r2SCAN+rVV10 gives SrF$_2$ (110) deposited on tetragonal BaTiO$_3$ (100), coincidence cell 2 a work of separation W$_{sep}$ of 1.40 J/m^2, a closest atomic contact across the interface of 1.98 angstrom and an interfacial dipole energy of -1.14 eV.
r2SCAN+rVV10 predicts that ScSi (001) deposited on AlN (11$\bar{2}$0), coincidence cell 2 has a closest atomic contact across the interface of 1.82 angstrom and an interfacial dipole energy of 0.0731 eV.
LDA against the same mixture relaxed again predicts that C$_2$Hf$_3$Si [P6$_3$/mmc, hexagonal] (compare: mixture) has an energy above the competing phase assemblage in the local-density approximation of 36 meV atom⁻¹.
DFT-r2SCAN gives Y$_2$O$_3$ (yttrium oxide) [R$\bar{3}$c, rhombohedral] an average volume per atom of 14.6 Å³/atom. As measured, Y2O3 (Ia-3) has a volume of 14.91 Å³/atom (diffraction).
r2SCAN+rVV10 gives hexagonal MoS$_2$ (0001) deposited on CdTe (111)A, coincidence cell 2 a work of separation W$_{sep}$ of 0.321 J/m^2, a closest atomic contact across the interface of 3.21 angstrom and an interfacial dipole energy of -0.0615 eV.
r2SCAN+rVV10 gives Al (100) deposited on CaZrO$_3$ (010) a closest atomic contact across the interface of 1.85 angstrom and an interfacial dipole energy of 1.59 eV.
r2SCAN+rVV10 predicts that Fm-3m SrO(100) on R-3m LiCoO2(10-14) has a work of separation W$_{sep}$ of 0.842 J/m^2, a closest atomic contact across the interface of 2.06 angstrom and an interfacial dipole energy of -1.32 eV.
r2SCAN+rVV10 predicts that LaPt$_2$ (111) deposited on B$_6$O (0001) has a closest atomic contact across the interface of 2.38 angstrom and an interfacial dipole energy of -1.19 eV.
DFT-r2SCAN gives O$_4$SiV$_2$ [Imma, orthorhombic] a total magnetic moment per atom of 0.00 Bohr magnetons per atom.
DFT-r2SCAN gives the (221) surface of HoNi4Al [Cmmm] (no spin) an E$_{vac}$ − E$_F$ of 3.93 eV.
r2SCAN+rVV10 with HSE06 band edges gives SrF$_2$ (111)/BaMg$_2$Bi$_2$ (0001) a VBO (SrF$_2$ relative to BaMg$_2$Bi$_2$) of -6.75 eV and a CBO (SrF$_2$ relative to BaMg$_2$Bi$_2$) of 1.75 eV.
r2SCAN+rVV10 with HSE06 band edges gives SrTiN$_2$ (001)/LiF (100) a VBO (SrTiN$_2$ relative to LiF) of 5.41 eV and a CBO (SrTiN$_2$ relative to LiF) of -4.52 eV.
r2SCAN+rVV10 predicts that Pt (100) deposited on PtGe (101) has a work of separation W$_{sep}$ of 3.74 J/m^2, a closest atomic contact across the interface of 2.39 angstrom and a contact potential difference of 0.759 eV.
r2SCAN+rVV10 predicts that Ta$_2$Ni (110) deposited on SnO$_2$ (101) (remark: this method failed a lab check: work of separation) has a work of separation W$_{sep}$ of 4.58 J/m^2.
HSE06+SOC gives the In$_{0.3125}$Ga$_{0.6875}$As$_{0.125}$Sb$_{0.875}$–In$_{0.25}$Al$_{0.75}$As$_{0.3125}$Sb$_{0.6875}$ heterointerface, strained to GaSb (001) a CBO (In$_{0.25}$Al$_{0.75}$As$_{0.3125}$Sb$_{0.6875}$ relative to In$_{0.3125}$Ga$_{0.6875}$As$_{0.125}$Sb$_{0.875}$) of 0.627 eV, a VBO (In$_{0.3125}$Ga$_{0.6875}$As$_{0.125}$Sb$_{0.875}$ relative to In$_{0.25}$Al$_{0.75}$As$_{0.3125}$Sb$_{0.6875}$) of 0.459 eV, a calculated E$_g$(In$_{0.3125}$Ga$_{0.6875}$As$_{0.125}$Sb$_{0.875}$) of 0.333 eV and a calculated E$_g$(In$_{0.25}$Al$_{0.75}$As$_{0.3125}$Sb$_{0.6875}$) of 1.42 eV.
r2SCAN+rVV10 predicts that TaC (100) deposited on VH$_2$ (110) has a work of separation W$_{sep}$ of 2.35 J/m^2, a closest atomic contact across the interface of 2.03 angstrom and a contact potential difference of -0.256 eV.